Simulation summary

compound; symmetry; case; functional; remark; result; observed
B2 TiRh; Pm-3m, No. 221; -; r2SCAN meta-GGA; without LO-TO splitting; highest Γ-point phonon frequency 192 cm⁻¹; -
LiCuIn2Se4; I-4; -1.5% biaxial strain in the (001) plane, other dimensions held; DFT (PBEsol); -; "mean NN distance 2.444 Å; shortest In–neighbor distance in the first coordination shell 2.585 Å; distance from indium to the furthest atom in its first coordination sphere 2.587 Å"; -
La3ScO6; P3m1, No. 156; at the lattice parameters of La3YO6; DFT (PBE); -; computed VBM–CBM gap 3.29 eV; -
HfTi2N3; P-3m1, No. 164; -; vdW-DF-cx; -; density of states N(E) averaged over approximately E_F ± 0.2 eV 0.341 states/eV per atom; -
YIn2N3; Immm, No. 71; -; DFT (PBEsol); -; computed VBM–CBM gap 0.23 eV; -
CdS (cadmium monosulfide); P63mc, No. 186; at a pressure of 1.5 GPa; DFT (PBE); doubtful; "mean electronic dielectric constant ε_∞ 6.211; static refractive index n(0) averaged over directions 2.492"; "CdS (greenockite, P63mc) at ambient pressure: refractive index = 2.5; CdS (wurtzite, P63mc) at ambient pressure: electronic permittivity = 5.32 (298 K)"
AlSc3O6; R3, No. 146; uniaxially strained by -1.5% along [0001]; DFT (PBE); -; computed minimum vertical band gap 4.461 eV; -
SnPSe3; C2/m, No. 12; -; rev-vdW-DF2; -; formation enthalpy -0.20 eV per atom; -
wurtzite beryllium monoxide; -; -; DFT (PBEsol); -; volume per atom 6.9 Å^3/atom; volume = 6.90 Å³/atom (diffraction)
CdMnTe2; Cm, No. 8; +0.75% [100]/[010] shear strain; SevenNet-0+D3(BJ) (machine-learned potential); -; "strain energy E_s 0.021 meV per atom; shearing stress (τ) 0.024 GPa"; -
Ga2PSb; P3m1; on the lattice of Al2PSb; DFT (PBE); -; computed VBM–CBM gap 0.00 eV; -
Li3Ru3PdO8; R-3m, No. 166; at the lattice parameters of Li3Fe3PdO8; SCAN; doubtful: the run may have ended in a false, metastable or unconverged electronic or spin state; "density of states N(E) averaged over approximately E_F ± 0.4 eV 0.645 states/eV per atom; highest spin magnetic moment among all atomic sites 0.000 Bohr magnetons"; -